Crystal; Space group; Method; Atomic volume [Å3/atom]; measured
Rb2TcF7; Pmmn; r2SCAN; 18.0; -
Rb3Sm2YTe6; C2/m; r²SCAN+rVV10; 37.6; -
orthorhombic Ga5La2Pd3; Ibam; r2SCAN; 19.5; -
SmTiGe; P4/nmm; r2SCAN; 22.0; volume 21.45 Å³/atom (diffraction)
orthorhombic Gd2O6U; Immm; r2SCAN; 12.9; -
Y4N3; Pm-3m; r2SCAN; 16.8; -
monoclinic Br3Nd2; C2/m; r²SCAN+rVV10; 32.0; -
monoclinic K2RbS4U; P2/m; r²SCAN+rVV10; 29.2; -
RuBrCl2; Ama2; r²SCAN+rVV10; 23.6; -
Ra3Sc4O9; R-3m; r2SCAN; 14.8; -
tetragonal PtSb5Ti10; I422; r2SCAN; 18.1; -
monoclinic PdSiSr; P2_1/c; r2SCAN; 23.0; -
rhombohedral AgAsO8S2; R-3; r2SCAN; 12.2; -
maricite sodium iron(II) phosphate; -; r²SCAN+U; 11.4; volume 11.12 Å³/atom (diffraction)
orthorhombic Al3La3Zn8; Immm; r2SCAN; 19.7; -
monoclinic As6CoMn; C2/m; r2SCAN; 18.4; -
orthorhombic CaLa2Pt; Cmcm; r2SCAN; 31.5; -
La3Ag4Si2; C2/m; r2SCAN; 24.1; -
orthorhombic Ba2CaGe4Ir4; Cmcm; r2SCAN; 21.7; -
monoclinic NiPd3Te8; C2/m; r²SCAN+rVV10; 24.0; -
monoclinic Ca5FeO6; C2/m; r²SCAN+U; 13.2; -
hexagonal AuCuMg3PtY3; P-6; r2SCAN; 21.7; -
tetragonal CuGa5Rh4; P4/mmm; r2SCAN; 13.5; -
monoclinic Th4Cm3O14; C2/m; r2SCAN; 14.0; -
monoclinic Ba3Nb4O21Ti4; C2/c; r2SCAN; 13.1; -
cubic AgBa2Sn; Fm-3m; r2SCAN; 36.5; -
Rb2KPbF8; P2/m; r2SCAN; 19.6; -
monoclinic SnWO4 (tin(II) tungstate); P2_1/c; r2SCAN; 14.6; SnWO4 (Pnna): volume 13.65 Å³/atom (diffraction)
tetragonal Ag2Bi2O2SSe; P4mm; r2SCAN; 18.5; -
orthorhombic Hg2Zn2O2(SeO4)2·H2O; Pbcm; r2SCAN; 12.5; volume 12.47 Å³/atom (diffraction)
FrYbMnSe3; Cmcm; r²SCAN+rVV10; 30.7; -
monoclinic Ba3Ga3Pt; C2/m; r2SCAN; 31.0; -